Within DFT (PBEsol), FeSb₃ skutterudite is found to have a unit-cell parameter a of 9.045 Å, a calculated density of 7.559 g/cc, an average nearest-neighbor distance of 2.511 Å, a d_min(Sb–first shell) of 2.511 Å and a longest Sb bond length in the first coordination shell of 2.511 Å. Measurements on it find a = 9.212 Å (skutterudite).
GdMoC2 (space group Pnma) was studied in PBE+U, where its unit-cell parameter a equals 5.740 Å, its lattice parameter b equals 3.455 Å and its unit-cell edge length c equals 10.79 Å.
Within rev-vdW-DF2, Ge₂SbGaTe₅ (space group P3m1, trigonal) is found to have a unit-cell parameter a of 4.195 Å, a unit-cell edge length c of 16.77 Å, a calculated density of 6.334 g/cc, an average nearest-neighbor distance of 2.928 Å, a d_min(Sb–first shell) of 3.002 Å and a longest Sb bond length in the first coordination shell of 3.186 Å.
InB₂N₂Sb (space group P3m1, trigonal) was studied in r²SCAN+D3(BJ), where its unit-cell parameter a equals 2.788 Å, its unit-cell edge length c equals 10.72 Å, its calculated density equals 6.590 g/cc, its average nearest-neighbor distance equals 1.872 Å, its d_min(N–first shell) equals 1.611 Å and its longest N bond length in the first coordination shell equals 1.669 Å.
Within DFT (PBEsol), B2 FeRh (space group Pm-3m) is found to have a unit-cell parameter a of 2.964 Å, a calculated density of 10.12 g/cc, an average nearest-neighbor distance of 2.567 Å, a d_min(Rh–first shell) of 2.567 Å and a longest Rh bond length in the first coordination shell of 2.567 Å. In the lab, FeRh (Pm-3m) shows a = 2.987 Å (CsCl, antiferromagnetic phase).
Within DFT (PBEsol), the Fe-Co-Ni compound Fe₃CoNi (space group R3m, rhombohedral) (at 1.5 GPa) is found to have a unit-cell parameter a of 2.447 Å, a unit-cell edge length c of 30.44 Å, a calculated density of 8.999 g/cc, an average nearest-neighbor distance of 2.442 Å, a d_min(Co–first shell) of 2.434 Å and a longest Co bond length in the first coordination shell of 2.475 Å.
hcp Al (space group P63/mmc) was studied in DFT (PBEsol), where its unit-cell parameter a equals 2.840 Å, its unit-cell edge length c equals 4.672 Å, its calculated density equals 2.746 g/cc, its average nearest-neighbor distance equals 2.840 Å and its smallest separation between any aluminum atom and another atom equals 2.840 Å. In experiments on Al (Fm-3m), the density is 2.7 g/cm³ (cast).
Within DFT (PBEsol), ordered In₀.₂₅Ga₀.₆₂₅Al₀.₁₂₅P (space group P3m1, trigonal) (+1% uniaxial strain along [1-100]) is found to have a unit-cell parameter a of 3.936 Å, a unit-cell edge length c of 25.83 Å, a calculated density of 4.114 g/cc, an average nearest-neighbor distance of 2.388 Å, a d_min(P–first shell) of 2.351 Å and a longest P bond length in the first coordination shell of 2.541 Å.
the Ta-Nb-V compound TaNbV (space group Imma, orthorhombic) (-2.25% biaxial strain in the (001) plane) was studied in DFT (PBE), where its unit-cell parameter a equals 5.080 Å, its lattice parameter b equals 5.186 Å, its unit-cell edge length c equals 7.543 Å, its calculated density equals 10.86 g/cc, its average nearest-neighbor distance equals 2.712 Å and its d_min(V–first shell) equals 2.540 Å.
VCo2NiSi2 (space group P21/m) (-1% uniaxial strain along [001]) was studied in DFT (PBEsol), where its unit-cell parameter a equals 5.562 Å, its lattice parameter b equals 3.551 Å, its unit-cell edge length c equals 6.804 Å, its calculated density equals 7.010 g/cc, its average nearest-neighbor distance equals 2.285 Å and its d_min(Co–first shell) equals 2.208 Å.
Within DFT (PBE), the Co-Ni-Cu-Sn compound CoNiCuSn (space group P2₁/m, monoclinic) (-1.5% uniaxial strain along [001]) is found to have a unit-cell parameter a of 4.752 Å, a lattice parameter b of 4.286 Å, a unit-cell edge length c of 5.270 Å, a calculated density of 9.282 g/cc, an average nearest-neighbor distance of 2.561 Å and a d_min(Ni–first shell) of 2.546 Å.
NiTiO3 (space group R3c) (-1% biaxial strain in the (0001) plane) was studied in DFT (r2SCAN), where its unit-cell parameter a equals 4.955 Å, its unit-cell edge length c equals 13.97 Å, its calculated density equals 5.184 g/cc, its average nearest-neighbor distance equals 1.890 Å, its d_min(O–first shell) equals 1.860 Å and its longest O bond length in the first coordination shell equals 2.124 Å. Experimentally, NiTiO3 (R3c) has a = 5.021, c = 13.84 Å (film, high-resolution X-ray diffraction). Experimentally, unstrained NiTiO3 (hexagonal, R-3) has a density of 5 g/cm³ (298 K).